## Ga₂BP₃ in P3m1, trigonal
PET-OMat-S (machine-learned potential) results
bulk modulus: 94 GPa

## MgCd₂ZnS₄ in P4̄2m, tetragonal
PBEsol results
bulk modulus: 65 GPa

## K₄OCl₂ in I4/mmm, tetragonal
N12 results
bulk modulus: 17 GPa

## RhAs₂ in P2₁/c, monoclinic
PET-OMAD-S (machine-learned potential) results
bulk modulus: 136 GPa

## Zr₃In in P6₃/mmc, hexagonal
HSE06 results
bulk modulus: 102 GPa

## Ba₃PtN in Pm3̄m, cubic
PET-OMAD-S (machine-learned potential) results
bulk modulus: 37 GPa

## InGa₃As₂SbP in Pm, monoclinic
PET-MAD-S 1.6 (machine-learned potential) results
bulk modulus: 59 GPa

## hexagonal WN in P6̄m2, hexagonal
PBEsol results
bulk modulus: 407 GPa
experimental value: bulk modulus = 342 GPa (powder, hydrostatic volume compression)

## MgZn3Se4 in P-43m
PBEsol results
bulk modulus: 61 GPa

## Rb2I2BrCl in Cm, 1 + 1 superlattice
PBEsol results
bulk modulus: 10 GPa

## LuC₈ in P6/mmm, hexagonal
MACE-MPA-0 (machine-learned potential) results
bulk modulus: 241 GPa

## Sc₂SSe₂ in Immm, orthorhombic
PET-OMat-S+D3(BJ) (machine-learned potential) results
bulk modulus: 59 GPa

## TaNb₅Si₂ in P4̄m2, tetragonal
HSE06 results
bulk modulus: 199 GPa

## HfPbSi2O8 in I-4m2
PBEsol results
bulk modulus: 189 GPa

## ZrHfGe₂Sb₂ in P4mm, tetragonal
PBEsol results
bulk modulus: 111 GPa

## Cu₂HgSnSTe₃ in Cm, monoclinic
PET-OMat-S (machine-learned potential) results
bulk modulus: 46 GPa

## NbPd₂Pt in P4/mmm, tetragonal
PBEsol results
bulk modulus: 241 GPa

## Cs2YLuS4 in P-3m1
PBEsol results
bulk modulus: 46 GPa

## Ti3Te2Se in R32
HSE06 results
bulk modulus: 109 GPa

## Ca2CuPtN in P4/mmm
PBEsol results
bulk modulus: 89 GPa

## Nb7Au in P4/mmm
HSE06 results
bulk modulus: 190 GPa

## Nb₅Pt₃ in Cmmm, orthorhombic
PET-MAD-S 1.6 (machine-learned potential) results
remark: doubtful: it relaxed to a cell whose proportions differ from the given one's by over 8%
bulk modulus: 187 GPa

## MgPt₆Ga in P4/mmm, tetragonal
PBEsol results
bulk modulus: 230 GPa

## GeSi2 in I-4m2
PBEsol results
bulk modulus: 86 GPa

## CdHgZnTe3 in Cm
Stillinger-Weber (force field) results
bulk modulus: 46 GPa

## Sc6In4AlGa in I4/mmm
PET-MAD-S 1.6 (machine-learned potential) results
bulk modulus: 60 GPa

## NaRhGa in P4/nmm
HSE06 results
bulk modulus: 33 GPa

## NbTi₅C₃N₃ in P4mm, tetragonal
PBEsol results
bulk modulus: 292 GPa

## HfNb₃PtIn in P1, triclinic
PBEsol results
bulk modulus: 167 GPa

## Cu₂HgCl₂Br₂ in C2, monoclinic
GFN1-xTB (tight binding) results
bulk modulus: 15 GPa

## LuPd2Ag in P4/mmm
PET-OMat-S (machine-learned potential) results
bulk modulus: 117 GPa

## Hf2PdAg3 in P4mm
PBEsol results
bulk modulus: 149 GPa